Calculated properties

compound	space group	system	theory	remark	theoretical VBM–CBM gap [eV]	measured
CsCl-type CsI	Pm-3m	-	HSE06	-	4.7	band gap = 6.3 eV (B2 (CsCl-type))
La4Cu6MnS10	P-1	-	revPBE+D3	D3 may have made this false	1.2	-
Rb3Ta2AsS11	Cc	using the r2SCAN-rVV10 relaxed structure	PBE0	-	3.5	optical gap = 2.21 eV (powder, electronic absorption spectroscopy)
matlockite-type barium fluorochloride	-	-	PBE	-	5.4	-
chalcostibite copper antimony disulfide	-	using the r2SCAN-rVV10 relaxed structure	HISS	-	1.9	optical gap = 1.5 eV (surface oxidised to antimony oxide, optical measurements)
wurtzite GaN	P63mc	-	vdW-DF-cx	-	1.8	band gap = 3.4 eV (bulk)
lithium triniobate	P2_1/c	-	revPBE+D3	-	3.2	band gap = 3.71 eV (powder, diffuse reflectance)
triclinic thallium antimony sulfide	-	using the r2SCAN-rVV10 relaxed structure	CAM-B3LYP	-	4.4	band gap = 1.67 eV (direct)
Nd10OSe14	I4_1/acd	-	r2SCAN+D4	4f levels left out	1.8	-
Li2In2GeSe6	Cc	-	BEEF-vdW	-	1.2	band gap = 2.3 eV
jeppeite (potassium hexatitanate)	C2/m	-	r2SCANh	-	4.2	band gap = 3.5 eV (powder)
CsYCdSe3	Cmcm	-	r2SCAN+rVV10	-	2.7	optical gap = 2.54 eV (for light along the 11.1 Å axis, at an unstated temperature, by optical absorption, on a single crystal)
omeiite (OsAs2)	-	at the r2SCAN geometry	r2SCANh	-	1.3	optical gap = 0.9 eV (298 K, approximate, diffuse reflectance)
chalcopyrite copper aluminum ditelluride	-	using the r2SCAN-rVV10 relaxed structure	HSE06	-	2.2	band gap = 2.06 eV (approximate)
tetragonal CsAuBr3 perovskite	I4/mmm	-	PBE+D3	-	0.4	band gap = 1.6 eV (optical measurement)
monoclinic zirconia	-	-	optB86b-vdW	-	3.6	band gap = 5.5 eV